We ran r²SCAN on AlRuO4 in I41md and found that its net moment is 0.00 μB per atom.

When the (10-10) surface of Hf3SiN2 in P63/mmc is calculated with r²SCAN, the surface energy is 1.73 J/m².

When interstitial aluminum in lutetium pyrogermanate in C2/m, monoclinic is calculated with r²SCAN (remark: with one Ge atom pushed out of its site), the voltage for one added Al atom is 0.00 V and the volume that one added Al atom takes up is 7.3 Å³.

When Sr3Ta2O8 in C2/c, monoclinic is calculated with HSE06, the net moment is 0.00 μB per atom.

When LaYMn4Si4 in P4/mmm, tetragonal is calculated with r²SCAN, the density is 5.26 g/cm³, the energy above competing phases is 4 meV/atom, the cohesive energy is 4.59 eV/atom and the states at Fermi level is 0.53 per eV per atom.

When Zn3Ta2O8 in C2/c, monoclinic is calculated with r²SCAN, the binding energy of a hydrogen-like donor is 88.4 meV, the orbital radius of a hydrogen-like donor is 5.94 Å and the static permittivity that screens a point charge is 13.6.

When Y2O2(O2) in C2/m, monoclinic (compare: mixture) is calculated with RPBE against the same mixture relaxed again, the energy in RPBE above the mixture of its competing phases is 65 meV per atom.

We ran HSE06 on CrSI in Pmmn, orthorhombic and found that its calculated least direct gap is 1.59 eV.

We ran HSE06 on PbZn15Ta8N24 in P1 and found that its net moment is 0.00 μB per atom.

When Cd2SiO4 in Fddd is calculated with r2SCAN+rVV10, the volume is 12.4 Å³ per atom.

When RbSnBr3 in Pnma is calculated with r2SCAN+rVV10, the hole self-trapping energy is 0.785 eV and the depth of the self-trapped hole's level is 1.93 eV.

When InSbTe3 in R3m is calculated with vdW-DF-cx, the net moment is 0.00 μB per atom.

We ran vdW-DF3-opt2 on 2Ha-tantalum diselenide and found that its energy of formation is -0.81 eV per atom.

When the (0001) Ce2Mg2Zn15 surface in R-3m, rhombohedral is calculated with RPBE, the adsorption energy of N by RPBE is -0.87 eV.

We ran RPBE on the (001) surface of ZrPt5As in P4/mmm and found that its adsorption energy of H by RPBE is -0.21 eV, its adsorption energy of O by RPBE is 1.97 eV and its adsorption energy of H less that of O by RPBE is -2.18 eV.

When Rh7In in Fm-3m, cubic is calculated with r²SCAN, the energy of formation is -0.10 eV per atom.

When Ti3MnCo4 in R-3m is calculated with r2SCAN, for its lowest face, the surface energy is 2.47 J/m² and the work function is 4.44 eV.

When the (111) Ce3GeTe2 surface in C2/m, monoclinic is calculated with r²SCAN, the work function is 2.90 eV.

We ran r²SCAN on MnFe5 in Amm2, orthorhombic and found that its net moment is 2.96 μB per atom.

We ran r²SCAN on Fe13Co3 in P4/mmm and found that its largest atomic moment is 2.84 μB, its magnetisation is 2.51 T, its size of the spin polarisation at Fermi level is 48 % and its lead of parallel spins over the best other order is 197 meV per magnetic atom.

When the (211) surface of Mg3Zr3N in Fd-3m is calculated with r2SCAN+rVV10, the surface energy is 1.51 J/m².

We ran r²SCAN on the (10-11) Rb2In4O7 surface in P-31m, trigonal and found that its surface energy is 0.94 J/m².

When Hf5Zr2N2 in C2/m, monoclinic is calculated with r²SCAN, the calculated band gap is 0.00 eV.

We ran HSE06 without dispersion (on r2SCAN+U+rVV10's structures) on MnCrTeO6 in P21212 (scheme: MBD-FI, parts: layers) and found that its exfoliation energy in HSE06 without a dispersion term is -1.0 meV/Å².

When Ca12Be17O29 in F-43m, cubic is calculated with r²SCAN, the volume is 11.8 Å³ per atom. In the lab, Ca12Be17O29 (F-43m) shows a volume of 11.89 Å³/atom (diffraction).

When PbY2O2 in I4/mmm is calculated with r2SCAN+rVV10, the net moment is 0.00 μB per atom.

We ran r²SCAN on the (52-70) TcFe12 surface in R-3, rhombohedral and found that its surface energy is 2.54 J/m².

When RuNbO4 in Cmmm, orthorhombic is calculated with r²SCAN, the density is 6.33 g/cm³, the energy above competing phases is 97 meV/atom, the cohesive energy is 6.05 eV/atom and the states at Fermi level is 0.34 per eV per atom.

We ran r²SCAN on a dilute Os solute in Ta11OsSi24 in C2 and found that its heat of solution of the dopant is -0.12 eV, its heat of solution of the dopant at saturation is 1.32 eV, its change of volume by one atom of the dopant is -5.5 Å³ and its binding energy of the dopant with a vacancy is 0.65 eV.

When Ta2CuGa3 in P63/mmc, hexagonal is calculated with r²SCAN, the density is 12.01 g/cm³, the energy above competing phases is -28 meV/atom, the cohesive energy is 5.00 eV/atom and the states at Fermi level is 0.17 per eV per atom.

When Sc3Rh4Si4 in Immm, orthorhombic is calculated with r²SCAN, the shear modulus is 79 GPa and the Young's modulus is 206 GPa.

We ran r2SCAN+rVV10 on USnTe4 in Imm2, orthorhombic and found that its barrier to sliding is 3.65 meV/Å² and its barrier to sliding, at the harder gap if there are two is 3.65 meV/Å².